When GaAlP<sub>2</sub> (P-4m2) is calculated with GGA-PBEsol, the atomic volume is 20.3 Å3/atom.
Measurements on unstrained Ti (P63/mmc) find a volume of 17.66 Å³/atom (diffraction). When Ti (Fm-3m) (-0.8% biaxial strain in the (111) plane) is calculated with PET-OMAD-S (machine-learned potential), the atomic volume is 16.5 Å3/atom.
When NaRhO2 (R-3m) is measured, the volume is 10.75 Å³/atom (diffraction). We ran GGA-PBE on O3-NaRhO<sub>2</sub> and found that its atomic volume is 11.2 Å3/atom.
When TiSiC2 (P3m1) is calculated with DFT-LDA, the atomic volume is 11.2 Å3/atom.
When K3Bi (P63/mmc) is measured, the volume is 45.17 Å³/atom (diffraction). When cubic K3Bi (Fm-3m) is calculated with GGA-PBEsol, the atomic volume is 39.1 Å3/atom.
When Na<sub>2</sub>Zn (I4/mcm) is calculated with r²SCAN, the atomic volume is 26.1 Å3/atom.
When MgZnO<sub>2</sub> (R3m) is calculated with MACE-MPA-0 (machine-learned potential), the atomic volume is 12.3 Å3/atom.
As measured, ZnSe (F-43m) at ambient pressure has a volume of 22.55 Å³/atom (diffraction). When zinc-blende ZnSe (at 4 GPa) is calculated with DFT-LDA, the atomic volume is 20.4 Å3/atom.
Experimentally, Ag3Mg (Pm-3m) has a volume of 17.34 Å³/atom (diffraction). We ran GGA-PBEsol on L12 Ag<sub>3</sub>Mg (Pm-3m) and found that its atomic volume is 17.0 Å3/atom.
We ran rev-vdW-DF2 on GaAlO<sub>3</sub> (R3m) (+0.5% biaxial strain in the (0001) plane) and found that its atomic volume is 10.3 Å3/atom.
When HfTiCN (P4/mmm) is calculated with GGA-PBE, the atomic volume is 11.1 Å3/atom.
In experiments on Li2CN2 (I4/mmm), the volume is 11.78 Å³/atom (diffraction). When Li<sub>2</sub>CN<sub>2</sub> (I4/mmm) is calculated with GGA-PBEsol, the atomic volume is 11.6 Å3/atom.
In experiments on unstrained LiCoO2 (R-3m), the volume is 8.04 Å³/atom (298 K, diffraction). We ran WC on layered LiCoO2 (-1% biaxial strain in the (10-10) plane) and found that its atomic volume is 7.8 Å3/atom.
We ran GGA-PBEsol on InAlN2 (R-3m) and found that its atomic volume is 10.4 Å3/atom.
When NaBiTe<sub>2</sub> (R-3m) is calculated with rev-vdW-DF2, the atomic volume is 33.6 Å3/atom.
We ran GGA-PBEsol on HfC<sub>2</sub> (P6/mmm) and found that its atomic volume is 9.4 Å3/atom.
As measured, BaTe (Fm-3m) at ambient pressure has a volume of 42.62 Å³/atom (diffraction). When rock-salt BaTe (at 1 GPa) is calculated with PBE+D3(BJ), the atomic volume is 41.0 Å3/atom.
When Ti<sub>3</sub>AlGe (Pm-3m) is calculated with GGA-PBEsol, the atomic volume is 19.8 Å3/atom.
Measurements on MoP (P-6m2) find a volume of 14.35 Å³/atom (diffraction). We ran r²SCAN on hexagonal MoP and found that its atomic volume is 14.4 Å3/atom.
In experiments on LiI (Fm-3m), the volume is 27.00 Å³/atom (diffraction). We ran GGA-PBE on rock-salt LiI and found that its atomic volume is 27.3 Å3/atom.
In the lab, Au (Fm-3m) at ambient pressure shows a volume of 16.88 Å³/atom (293 K, diffraction). We ran MS2 on Au (Fm-3m) (at 1.5 GPa) and found that its atomic volume is 16.8 Å3/atom.
We ran r²SCAN on Zr2RuSi (P63/mmc) and found that its atomic volume is 18.9 Å3/atom.
We ran PET-OMat-S (machine-learned potential) on AgSb (P3m1) (remark: doubtful: it relaxed to a cell whose proportions differ from the given one's by over 8%) and found that its atomic volume is 24.7 Å3/atom.
We ran r²SCAN on TiMoGe (P3m1) and found that its atomic volume is 16.5 Å3/atom.